Computed values

DFT-r2SCAN gives LiHfIrSn [F-43m] a K0 of 156 GPa.

DFT-r2SCAN predicts that GdTaO4 [P2/c] has a formation energy of -3.51 eV/atom.

r2SCAN+rVV10 gives Rb₂SrB₃CN₂ [C2] a crystallographic density Dx of 2.32 g/cm³, an energy relative to the most stable decomposition products of 55 meV per atom, a cohesive energy of 5.14 eV/atom and a Fermi-level density of states of 0.29 per eV per atom.

DFT-r2SCAN predicts that Lu6Os6Ga16Si [R3m] has an elastic shear modulus of 69 GPa and a modulus of elasticity of 174 GPa.

DFT-r2SCAN gives the (113) surface of Zr2AlGeSi2 [Amm2] a surface energy of 1.58 J/m^2.

DFT-r2SCAN predicts that Ti₃Ir₂C₂ [R-3m] has a crystallographic density Dx of 10.69 g/cm³, an energy relative to the most stable decomposition products of 192 meV per atom, a cohesive energy of 6.95 eV/atom and a Fermi-level density of states of 0.36 per eV per atom.

DFT-PBEsol predicts that the (10-11) CaNi₃B₂ surface [P6/mmm] (non-spin-polarized) has a surface energy of 1.81 J/m^2.

DFT-r2SCAN gives the (10-11) Pd₇Te₂ surface [R-3] (remark: on (10−11), next to Pd) a dissociative adsorption barrier of gas-phase CH₄ (r2SCAN) of 0.68 eV, a r2SCAN E_act for CH₄_ads dissociation of 0.85 eV, a r2SCAN saddle-point energy for CH₄ dissociation of 0.68 eV and a dissociative chemisorption energy of CH₄ with fragments on neighbouring sites at the r²SCAN level of 0.44 eV.

r2SCAN+U predicts that MnTi₃O₈ [C2/m] has a calculated bandgap energy of 2.19 eV.

r2SCAN+U gives Sr₂La₆Mg₄Ge₄O₂₃ [P1] a magnetization M of 0.00 Bohr magnetons per atom.

DFT-r2SCAN gives Cu₈NiIn₇Te₁₆ [P-4] an elastic shear modulus of 20 GPa and a modulus of elasticity of 54 GPa.

DFT-HSE06 predicts that SiC [Aem2] has a formation energy of -0.16 eV/atom. As measured, SiC (3C, F-43m) has a formation enthalpy of -62.7 kJ/mol (298 K).

r2SCAN+rVV10 predicts that KNbSe₂ [R3m] has a crystallographic density Dx of 5.34 g/cm³, an energy relative to the most stable decomposition products of 8 meV per atom and a cohesive energy of 4.47 eV/atom.

derived from HSE06, and from the study of self-trapping (r2SCAN, with the carrier's self-interaction removed), with any spin-orbit correction predicts that Zn₂(NH₂)F₃ [Pmn2₁] has a calculated conduction band minimum relative to the small hole polaron level, with any spin-orbit correction to Eg of 2.85 eV.

DFT-r2SCAN gives Ca₂AgTaO₆ [P2₁/m] a volume per atom of 12.9 Å3/atom.

DFT-r2SCAN gives the (101) RbK₂VO₄ surface [Pnma] a surface energy of 0.41 J/m^2.

DFT-r2SCAN predicts that the neutral O vacancy (VO) in Ca₃CdTe₄O₁₆ [P2] has a change in net magnetic moment per vacancy of 0.00 μB.

r2SCAN+rVV10 gives CsMgScSe₂S [Cmcm] a volume per atom of 27.6 Å3/atom.

HSEsol predicts that wurtzite AlN [P63mc] has a calculated minimum direct energy gap of 5.67 eV, a crystallographic density Dx of 3.32 g/cm³ and an energy relative to the most stable decomposition products of -1595 meV per atom. In experiments on it, the band gap is 6.1 eV (direct) and the density is 3.3 g/cm³ (ceramic, 99% purity).

DFT-HSE06 gives Rb₂Cr₂O₇ [C2/c] a calculated minimum direct energy gap of 4.32 eV.

DFT-r2SCAN gives Cs5Nb12O32 [P2/m] a formation energy of -2.82 eV/atom.

DFT-r2SCAN predicts that the (0001) Zr₂TaRe₃ surface [R-3m] has a surface energy of 2.95 J/m^2.

DFT-r2SCAN gives the (100) Ba₈SnO₆ surface [Amm2] a surface energy of 0.36 J/m^2.

DFT-HSE06 gives TmVO₄ [I4₁/a] (remark: 4f levels left out) a calculated minimum direct energy gap of 4.22 eV. Measurements on TmVO4 (I41/amd) find a band gap of 3.7 eV (optical measurement).